{"compound": "LaCeIr₂Ga₆", "space_group": "Amm2", "system": "+1% (001) biaxial strain", "method": "DFT-PBEsol", "computed band gap [eV]": 0.00}
{"compound": "In₃Ga₃P₄As₂", "space_group": "P3m1", "method": "DFT-PBEsol", "lowest optical phonon at the zone centre (negative if imaginary) [cm⁻¹]": 32.52, "mean lattice thermal conductivity at 300 K [W/(m K)]": 15.87, "lattice thermal conductivity across the c axis at 300 K [W/(m K)]": 18.81, "mean lattice thermal conductivity at 300 K with a single isotope of each element [W/(m K)]": 16.04}
{"compound": "TiNbSb", "space_group": "I4/mmm", "method": "rev-vdW-DF2", "density of states within about 0.2 eV of the Fermi level [states/eV per atom]": 0.728}
{"compound": "wurtzite InSb", "space_group": "P63mc", "measured": "InSb (cubic, F-43m): band gap 0.18 eV (300 K)", "method": "hybrid DFT (HSE06)", "computed smallest direct gap [eV]": 0.298}
{"compound": "CuZnHgBTe₄", "space_group": "I4̄", "method": "DFT-PBEsol", "formation energy [eV per atom]": -0.04}
{"compound": "SrScAs", "space_group": "P4/nmm", "method": "hybrid DFT (HSE06)", "lowest optical phonon at the zone centre (negative if imaginary) [cm⁻¹]": 72.44}
{"compound": "InAl₃Sb₂P₂", "space_group": "P3m1", "system": "uniaxial [11̄00] strain of +1%", "method": "DFT-PBEsol", "remark": "without LO-TO splitting", "highest zone-center phonon [cm⁻¹]": 420}
{"compound": "BaSrBiTaO₆", "space_group": "Cm", "method": "LC-ωPBE", "volume [Å³ per atom]": 15.2}
{"compound": "YCd₂", "space_group": "P6/mmm", "method": "DFT (r2SCAN)", "density of states within about 0.2 eV of the Fermi level [states/eV per atom]": 0.655, "mean Fermi velocity [10⁵ m/s]": 5.688, "Drude plasma energy (mean over directions) [eV]": 5.341, "Drude plasma energy (in the basal plane) [eV]": 4.672, "Drude plasma energy (along c) [eV]": 6.476, "resistivity times mean free path, ρλ (mean over directions) [10⁻¹⁶ Ω m²]": 11.49}
{"compound": "Rb₂HfIBr₅", "space_group": "I4mm", "method": "PET-OMAD-S (machine-learned potential)", "formation energy [eV per atom]": -1.69}
{"compound": "cubic Nb₃Sn", "system": "uniaxial [111] strain of +1%", "measured": "unstrained Nb3Sn (Pm-3n): volume 18.33 Å³/atom (diffraction)", "method": "DFT (r2SCAN)", "volume [Å³ per atom]": 18.7}
{"compound": "Nb₂AgCl₁₂", "space_group": "P1̄", "method": "r²SCAN+D3(BJ)", "formation energy [eV per atom]": -1.33}
{"compound": "TiW", "space_group": "P4/nmm", "method": "optB88-vdW", "volume [Å³ per atom]": 16.4}
{"compound": "SrPtZn₂Ga", "space_group": "Imm2", "method": "DFT-PBEsol", "remark": "without LO-TO splitting", "highest zone-center phonon [cm⁻¹]": 190}
{"compound": "CaOs₂As₂", "space_group": "I4/mmm", "method": "DFT (r2SCAN)", "density of states within about 0.2 eV of the Fermi level [states/eV per atom]": 0.290, "Drude plasma energy (mean over directions) [eV]": 3.599, "Drude plasma energy (in the basal plane) [eV]": 3.161, "Drude plasma energy (along c) [eV]": 4.345, "resistivity times mean free path, ρλ (mean over directions) [10⁻¹⁶ Ω m²]": 21.83, "resistivity times mean free path, ρλ (in the basal plane) [10⁻¹⁶ Ω m²]": 28.42}
{"compound": "NbZr2C", "space_group": "Cmcm", "method": "hybrid DFT (HSE06)", "formation energy [eV per atom]": -0.23}
{"compound": "AuGaS₂", "space_group": "I4̄2d", "method": "MACE-MPA-0 (machine-learned potential)", "formation energy [eV per atom]": -0.37}
{"compound": "NaInSe₂", "space_group": "P3̄m1", "method": "hybrid DFT (HSE06)", "computed smallest direct gap [eV]": 2.104}
{"compound": "normal spinel MgAl₂O₄", "system": "-1% (110) biaxial strain", "method": "DFT (r2SCAN)", "energy relative to the unstrained cell [meV/atom]": 2.712, "mean in-plane stress, positive in tension [GPa]": -4.324}
{"compound": "WMoPt₄", "space_group": "P4/mmm", "method": "SevenNet-l3i5 (machine-learned potential)", "bulk modulus [GPa]": 259}
{"compound": "MnAu5", "space_group": "Cmmm", "method": "DFT (r2SCAN)", "magnetic moment [μB per atom]": 0.76}
{"compound": "NiCuSb₂", "space_group": "P3̄m1", "system": "-2% (112̄0) biaxial strain", "method": "DFT (r2SCAN)", "remark": "without LO-TO splitting", "highest zone-center phonon [cm⁻¹]": 253}
{"compound": "Zr₂TiTe₆", "space_group": "R3̄", "method": "BEEF-vdW", "volume [Å³ per atom]": 31.0}
{"compound": "HgZn3SSe3", "space_group": "Cm", "method": "GLLB-SC", "electron effective mass [electron masses]": 0.10}
{"compound": "Ta₂Cu", "space_group": "I4/mmm", "system": "with the lattice vectors of Ta₂Pt", "method": "hybrid DFT (HSE06)", "remark": "without LO-TO splitting", "highest zone-center phonon [cm⁻¹]": 184}
{"compound": "Pb₂S₃", "space_group": "R3̄m", "system": "with the lattice vectors of Sn₂S₃", "method": "BEEF-vdW", "density of states within about 0.2 eV of the Fermi level [states/eV per atom]": 0.681}
{"compound": "epsilon-In₂S₃", "system": "under an applied pressure of 4 GPa", "method": "hybrid DFT (HSE06)", "lowest optical phonon at the zone centre (negative if imaginary) [cm⁻¹]": 65.87}
{"compound": "Ta₃Si₂", "space_group": "P4/mbm", "method": "DFT-PBEsol", "bulk modulus [GPa]": 223}
{"compound": "Ti2FeB6", "space_group": "R-3m", "method": "PET-OMat-S (machine-learned potential)", "volume [Å³ per atom]": 8.3}
{"compound": "Sr₂Bi₂O₂Se₃", "space_group": "C2/m", "method": "DD-r²SCANH", "computed band gap [eV]": 1.98}
{"compound": "Mg3BN3", "space_group": "P4/mmm", "system": "+2.4% uniaxial strain along [110], other dimensions held", "method": "PET-OMat-S (machine-learned potential)", "energy relative to the unstrained cell [meV/atom]": 3.100, "uniaxial stress, positive in tension [GPa]": 3.679}
{"compound": "Sn₃S₂Se₂Te₂", "space_group": "P3m1", "method": "rVV10", "volume [Å³ per atom]": 27.8}